Calculations on WReS$_{3}$Se [P3m1] with DFT (LDA) yield an electronic DOS in a window of about ±0.2 eV centered on the Fermi energy of 0.594 states/eV per atom and a largest atomic spin magnetic moment of 0.002 Bohr magnetons. Calculations on MnZnTiO$_{4}$ [P4$_{1}$22] with PBE+U yield a largest atomic spin magnetic moment of 4.570 Bohr magnetons. Calculations on MgZnO2 [R-3m] (-0.5% uniaxial strain along [11-20]) with rigid-ion Morse (force field) yield a volume of 9.3 Å³/atom. Calculations on spinel HgCr$_{2}$S$_{4}$ with PET-OMat-S (machine-learned potential) yield a volume of 19.7 Å³/atom. Calculations on cotunnite (PbCl$_{2}$) (+1.2% (010) biaxial strain) with HSE06@PBE yield a calculated smallest direct gap of 4.958 eV. When PbCl2 (Pnma) is measured, the band gap is 4.86 eV (probably a direct gap, at an unstated temperature, from optical spectra, on microcrystals embedded in NaCl). Calculations on coloradoite (HgTe) (uniaxially strained by +0.8% along [110]) with DFT (LDA) yield a lowest zone-centre optic mode frequency (negative when imaginary) of 117.2 1/cm. With DFT-PBE, we obtain for Sn$_{3}$CdZnSe$_{5}$ [Cm] a unit-cell parameter a of 13.73 Å, a cell parameter along the b axis of 4.081 Å, a cell length c of 10.38 Å, a density ρ of 5.901 g/cm^3, a mean NN distance of 2.745 Å and a lattice parameter β (conventional cell) of 116.0 °. With DFT-PBEsol, we obtain for ZrSSe [Cm] a density ρ of 4.685 g/cm^3, a mean NN distance of 2.590 Å, a unit-cell parameter a of 12.72 Å, a cell parameter along the b axis of 7.400 Å, a cell length c of 7.398 Å and a lattice parameter β (conventional cell) of 124.5 °. With DFT (r2SCAN), we obtain for TaNbO4 [P21/c] (+3.6% biaxial strain in the (100) plane, other dimensions held) an electronic DOS in a window of about ±0.4 eV centered on the Fermi energy of 0.410 states/eV per atom and a ⟨σ$_{∥}$⟩ (tension positive) of 18.93 GPa. With PBE+U, we obtain for KCr$_{2}$TiF$_{11}$ [C2/m] a volume of 14.8 Å³/atom. With DFT-PBE, we obtain for Sc$_{2}$TiFe$_{2}$Ge$_{3}$ [Cmcm] a formation enthalpy of -0.56 eV/atom. With rev-vdW-DF2, we obtain for Pb3GeS4 [Cm] (at 3 GPa) a volume of 24.2 Å³/atom. With rSCAN, we obtain for MgCd$_{2}$HgTe$_{4}$ [Pm] (uniaxially strained by -1.5% along [010]) a calculated smallest direct gap of 1.054 eV. With DFT (LDA), we obtain for SnSi$_{3}$C$_{2}$Ge$_{2}$ [P3m1] an electronic DOS in a window of about ±0.2 eV centered on the Fermi energy of 0.204 states/eV per atom. With DFT-PBEsol, we obtain for YIn$_{4}$N$_{5}$ [C2/m] a formation enthalpy of -0.24 eV/atom. Calculations on HfSeS [P-3m1] (+1.5% (0001) biaxial strain) with PET-MAD-S 1.6+D3(BJ) (machine-learned potential) yield a lowest zone-centre optic mode frequency (negative when imaginary) of 14.70 1/cm.